Simulation summary

[PBE+D3(BJ)] molybdenum diselenide [P6_3/mmc], bismuth dopant on a molybdenum site, -3% biaxial strain in the (0001) plane, 1/8 doping: lattice constant a = 3.180 Å, unit-cell parameter c = 13.18 Å, mean dopant-site bond length (CN = 6) = 2.774 Å, ΔV/V (per-atom volumes) = 2.368 %
[GGA-PBEsol] calcium iron phosphide (CaFe2P2) [I4/mmm], (1 0 0) surface plane, 3.8 Å thick: surface energy per unit area = 1.98 J/m²
[HSE06] In2GaPAs2 [P3m1]: calculated minimum direct band gap = 0.276 eV
[optB88-vdW] intermetallic W3Mo2 [Fmmm], (0 1 0) surface plane, 4.5 Å thick: workfunction = 4.69 eV
[GGA-PBEsol] C14 Laves phase TaCo2, (10-10) surface plane, 4.1 Å thick: density of states N(E) averaged over approximately EF ± 0.2 eV = 1.529 states/eV per atom
[BLYP] Cd2HgS2Se [P3m1], (11-20) surface plane, 6.4 Å thick (remark: doubtful: it includes the strain energy of another functional's geometry): surface energy per unit area = 0.29 J/m²
[PBE+D3(BJ)] niobium tungsten sulfide (NbW3S8) [Pmm2], neutral vacant tungsten site (site 1 of 3), 24-atom host supercell: density of states N(E) averaged over approximately EF ± 0.4 eV = 0.550 states/eV per atom
[LDA] niobium, (1 1 0) surface plane, 9.4 Å thick: density of states N(E) averaged over approximately EF ± 0.2 eV = 1.343 states/eV per atom
[LAK] tetragonal zirconia, neutral vacant zirconium site, 24-atom host supercell: M_tot per cell = 4 Bohr magnetons, max. atomic spin moment ms = 0.677 Bohr magnetons
[GGA-PBEsol] Au3PS3 [R3c]: Debye temperature from elastic constants = 120.6 K
[GGA-PBEsol] intermetallic NbWCo4 [F-43m], neutral tungsten antisite on the cobalt site, 24-atom host supercell: density of states N(E) averaged over approximately EF ± 0.4 eV = 1.440 states/eV per atom, max. atomic spin moment ms = 0.002 Bohr magnetons
[PBE+D3(BJ)] hafnium zirconium selenide (Hf3ZrSe8) [C2/m], neutral interstitial zirconium, 24-atom host supercell: largest atomic shift in the host crystal = 0.123 Å
[GGA-PBE] delafossite copper indium oxide, (10-10) surface plane, 3.9 Å thick: workfunction = 5.53 eV
[GGA-PBE] InAl3N2AsP [Pm]: volumetric mass density = 3.980 g cm⁻³, nearest-neighbor distance averaged over all atoms = 2.060 Å, lattice constant a = 6.009 Å, unit-cell parameter b = 3.601 Å, unit-cell parameter c = 6.356 Å, β (conventional cell) = 90.27 °
[r²SCAN] platinum digermanide, (010) slab, thickness ≈ 12 Å: workfunction = 4.66 eV
[HSEsol] anhydrite II (calcium sulfate), neutral vacant calcium site, 48-atom host supercell: calculated largest energy gap near the Fermi level = 7.410 eV, calculated energy gap between occupied and unoccupied states = 0.087 eV, M_tot per cell = 2 Bohr magnetons, max. atomic spin moment ms = 0.256 Bohr magnetons
[HSE06@PBE] Ga3Al2P4As [Cm], (0 1 0) surface plane, 3.9 Å thick: IP = 6.11 eV
[GGA-PBEsol] MgMnN2 [I-42d], (110) surface, 6.4 Å film (remark: doubtful): nearest-neighbor distance averaged over all atoms = 1.791 Å, film thickness measured between the outermost atomic centers = 5.109 Å, closest atom–atom distance = 1.643 Å
[PBE+D3(BJ)] gallium aluminum phosphide (Ga2AlP3) [Imm2], (0 1 0) surface plane, 5.8 Å thick: IP = 5.58 eV
[SCAN] ScInAlGaO6 [Cm] (remark: doubtful: it includes the strain energy of another functional's geometry): excess enthalpy over a mechanical mixture of Cm In2AlGaO6 and Cm Sc2AlGaO6 = 5.191 meV/atom
[GGA-PBE] zinc telluride, (1 1 0) surface plane, 8.7 Å thick: IP = 5.23 eV; vs experiment: ionisation energy = 5.75 eV ((110) face)
[PET-OMat-S (machine-learned potential)] magnesium cadmium tin oxide (MgCdSn2O6) [R3], thallium dopant on a cadmium site, substitution level 1/4: substitution energy = 1.64 eV
[non-SCC DFTB+LJ (tight binding)] C4Si [R-3m], (10-11) surface plane, 4.8 Å thick: surface energy per unit area = 1.68 J/m²
[PW91] Co4NiSi10 [R-3m]: density of states N(E) averaged over approximately EF ± 0.4 eV = 0.271 states/eV per atom
[GGA-PBEsol] intermetallic Ta2MoCo [Fm-3m]: compression modulus = 235 GPa
[r²SCAN] NaLiSiH6 [F-43m], (1 1 0) surface plane, 10.0 Å thick: surface energy per unit area = 0.42 J/m²
[GGA-PBE] indium gallium aluminum nitride (In2Ga3AlN6) [Cm]: E_f = -0.38 eV/atom
[PET-MAD-S 1.6 (machine-learned potential)] Zn2SeS [P3m1], (11-20) surface plane, 9.7 Å thick: surface energy per unit area = 0.41 J/m²
[PET-OMat-S (machine-learned potential)] In4Ga4As4Bi3Sb [R3m]: E_f = -0.13 eV/atom
[LDA] boron nitride [P-6m2], nanosheet, 2L (remark: doubtful): conduction band minimum below the vacuum level = 1.84 eV; vs experiment: BN (cubic, F-43m): electron affinity = -0.3 eV
[GGA-PBEsol] Na2PS3 [C2/m], (1 1 0) surface plane, 16.7 Å thick: nearest-neighbor distance averaged over all atoms = 2.291 Å, film thickness measured between the outermost atomic centers = 15.45 Å, closest atom–atom distance = 2.014 Å
[MACE-MPA-0 (machine-learned potential)] TiZrSnSiO8 [P-1] (remark: doubtful: the cell and its end members may not have kept one structure): excess enthalpy over a mechanical mixture of C2/m TiSn2SiO8 and C2/m TiZr2SiO8 = 18.35 meV/atom